{"compound": "Co3 F8 Zn1", "space_group": "P2/m", "method": "PBE+U", "net moment [μB/atom]": 0.8}
{"compound": "Hf2 Nb1 O16 Ta1 Ti4", "space_group": "Imm2", "method": "r2SCAN", "net moment [μB/atom]": 0.1}
{"compound": "rock-salt cerium monotelluride", "method": "PBE", "net moment [μB/atom]": 0.5}
{"compound": "dicobalt boride", "system": "thin (101)-oriented layer, about 8 Å thick", "method": "optB88-vdW", "net moment [μB/atom]": 0.7}
{"compound": "L10 NiCu", "space_group": "P4/mmm", "system": "(110) facet, 3.5 Å film", "method": "PBEsol", "net moment [μB/atom]": 0.3}
{"compound": "TaV3Zr4C4N4", "space_group": "P3m1", "method": "PBEsol", "net moment [μB/atom]": 0.1}
{"compound": "F4 Li1 V1", "space_group": "I4₁/a", "method": "PBEsol", "net moment [μB/atom]": 0.3}
{"compound": "Fe3 Pt1", "system": "thin (111)-oriented layer, about 9 Å thick, with Ni for the outermost Fe", "method": "PBEsol", "net moment [μB/atom]": 1.5}
{"compound": "Co1 Fe1 Ni1", "space_group": "P3m1", "method": "PBE", "net moment [μB/atom]": 1.6, "observed": "Fe0.3333Co0.3333Ni0.3333 (alloy, Fm-3m): saturation moment per atom = 1.7 μB (5 K, SQUID magnetometry)"}
{"compound": "rhombohedral chromium(III) chloride", "space_group": "R3̄", "system": "nanosheet, 1 layer", "method": "rev-vdW-DF2", "net moment [μB/atom]": 0.8}
{"compound": "Co1 La1 Si1", "space_group": "P4/nmm", "system": "(100) facet, 6.1 Å film", "method": "vdW-DF-C09", "net moment [μB/atom]": 0.0}
{"compound": "Br4 Cd1 Fe1", "system": "nanosheet", "method": "HSE06", "net moment [μB/atom]": 0.7}
{"compound": "Co2NiCu", "space_group": "I4/mmm", "system": "(100) surface, 3.4 Å film", "method": "PBE", "net moment [μB/atom]": 1.1}
{"compound": "Hf1 O4 V1", "space_group": "P4̄2₁m", "method": "WC", "net moment [μB/atom]": 0.2}
{"compound": "Hf1 Se4 V1", "space_group": "P2/m", "system": "nanosheet, 1 layer", "method": "LDA", "net moment [μB/atom]": 0.2}
{"compound": "Fe6 Mn1", "space_group": "C2/m", "system": "(100) facet, 13.1 Å film", "method": "PBEsol", "net moment [μB/atom]": 2.1}
{"compound": "MgMnMo2N4", "space_group": "P-3m1", "system": "(11-20) surface, 4.3 Å film", "method": "r2SCAN", "net moment [μB/atom]": 0.5}
{"compound": "Fe1 Ni1", "system": "thin (101)-oriented layer, about 10 Å thick", "method": "PBE", "net moment [μB/atom]": 1.6}
{"compound": "Co1 Gd1 Ni4", "space_group": "Cmmm", "method": "PBEsol", "net moment [μB/atom]": 1.6}
{"compound": "Cr1 Te4 Ti1", "space_group": "C2/m", "system": "nanosheet, 2 layers", "method": "LDA", "net moment [μB/atom]": 0.4}
{"compound": "tetragonal diiron arsenide", "system": "(100) facet, 3.7 Å film", "method": "PBE", "net moment [μB/atom]": 1.6}
{"compound": "tetragonal iron telluride", "space_group": "P4/nmm", "system": "nanosheet, 1 layer", "method": "PBE", "net moment [μB/atom]": 1.0}
{"compound": "rutile molybdenum dioxide", "space_group": "P4₂/mnm", "system": "(100) facet, 6.9 Å film", "method": "PBEsol", "net moment [μB/atom]": 0.1}
{"compound": "ruthenium", "system": "thin (101̄0)-oriented layer, about 12 Å thick, with Fe for the outermost Ru", "method": "PBEsol", "net moment [μB/atom]": 0.5}